Crystal  Space group  System  Method  Result  measured
TaAgTeO$_6$  Pna2$_1$  -  r2SCAN meta-GGA  formation energy -1.70 eV per atom  -
Ru$_2$MgO$_6$  P4$_2$/mnm  -  Boltzmann equation in the hybrid HSE06  share of the lattice thermal conductivity that is tunnelling between modes at 300 K by the Boltzmann equation in HSE06 2.00 %; mean width of the phonons, as a share of their frequency, in HSE06 at 300 K 1.2 %  -
BeOsGe  Fdd2  -  HSE06 hybrid DFT  theoretical least direct gap 1.59 eV; theoretical band gap with spin-orbit coupling 1.40 eV  -
CsBe2I5  P31m  -  r2SCAN meta-GGA  volume 38.4 Å³ per atom  -
Sc$_3$Si$_2$Se  Pmmn  spin-orbit: if heavy  r2SCAN meta-GGA  resistivity at 300 K of a square wire 8 nm wide in r2SCAN, with any correction for spin-orbit coupling 23.7 μΩ cm  -
Al$_2$KGeAs  P6$_3$mc  temperature: 300  Boltzmann equation in PET-MAD, on a structure that the potential relaxed and DFT didn't  free path beyond which half of the heat is carried at 300 K by the Boltzmann equation in a learned potential 27.5 nm; lattice thermal conductivity along a at 300 K by the Boltzmann equation in a learned potential 7.36 W/(m K); lattice thermal conductivity along b at 300 K by the Boltzmann equation in a learned potential 7.36 W/(m K); lattice thermal conductivity along c at 300 K by the Boltzmann equation in a learned potential 1.76 W/(m K)  -
W$_2$ScC$_3$  C2/m  -  r2SCAN meta-GGA  formation energy -0.28 eV per atom  -
Cd$_2$Mg$_2$Te$_3$Se  C2  -  Boltzmann equation in r²SCAN+rVV10  share of the lattice thermal conductivity that is tunnelling between modes at 300 K by the Boltzmann equation in r2SCAN 1.50 %; ratio of the best direction's lattice thermal conductivity to the worst's at 300 K by the Boltzmann equation in r2SCAN 1.10; lattice thermal conductivity in its worst direction at 300 K by the Boltzmann equation in r2SCAN 3.78 W/(m K); mean width of the phonons, as a share of their frequency, at 300 K by the Boltzmann equation in r2SCAN 1.50 %; mean lattice thermal conductivity at 300 K by the Boltzmann equation in r2SCAN 4.02 W/(m K)  -
NaBa6In2O6  I4/mmm  -  r2SCAN meta-GGA  shear modulus 30 GPa; Young's modulus 76 GPa  -
BaSm2PtO5  P4/mbm  -  r2SCAN meta-GGA  bulk modulus 143 GPa  -
ZnCdI$_4$(310)  P$\bar{4}$3n  -  r2SCAN meta-GGA  surface energy 0.15 J/m²  -
Pd2Cu5Be5  P4/nmm  wavelength: 532, thickness: 10  DFT (PBEsol)  yellowness b* 18; chroma C* 18; share of sunlight that a flat surface absorbs 16 %; transmittance of daylight through a film 10 nm thick 51 %; width of the hyperbolic range of photon energy 0.00 eV; contrast of the reflectance between polarisations at 532 nm 0 points  -
KSbS$_2$(11$\bar{2}$)  C2/c  -  r²SCAN+rVV10  surface energy 0.33 J/m²  -
Li2MgGe3  Cmcm  wavelength: 633, thickness: 10  r2SCAN meta-GGA  yellowness b* -5; chroma C* 6; share of sunlight that a flat surface absorbs 54 %; transmittance of daylight through a film 10 nm thick 44 %; width of the hyperbolic range of photon energy 0.10 eV; contrast of the reflectance between polarisations at 633 nm 11 points  -
Hf$_2$GaSbO$_8$(010)  Immm  -  r2SCAN meta-GGA  surface energy 1.27 J/m²  -
Al$_4$AgNaK$_2$S$_8$  P2$_1$/c  -  r²SCAN+rVV10  net magnetic moment 0.00 μB per atom  -
AgBi3O6  P21/c  -  r2SCAN meta-GGA  shear modulus 20 GPa; Young's modulus 52 GPa  -
KNaSn2Sb2  P3m1  -  r²SCAN+rVV10  shear modulus 16 GPa; Young's modulus 40 GPa  -
P$_4$Se$_3$  R3m  -  HSE06 hybrid DFT  theoretical band gap 2.36 eV  -
FePrO$_4$  Cmc2$_1$  double counting: following, bands: pbesol, kelvin: 600, wavelength: 633  PBEsol+DMFT at 600 K with no U on the anions, paramagnetic, at long wavelengths  long-wave refractive index by DMFT 3.70  -
Ta$_2$YO$_5$N  Pc  -  HSE06, on the structure from HSEsol  electronic permittivity in HSE06 4.95  -
MnLaO$_3$  Pnma  -  HSE06 hybrid DFT  volume 12.3 Å³ per atom  volume = 12.14 Å³/atom (diffraction)
NdB2C2  P4/mbm  -  phonons alone in r²SCAN, at 300 K  mean free path of electrons at 300 K in r2SCAN 10.6 nm  -
ZnBe$_3$Cu$_4$  P4/mmm  -  r2SCAN meta-GGA  bulk modulus 149 GPa  -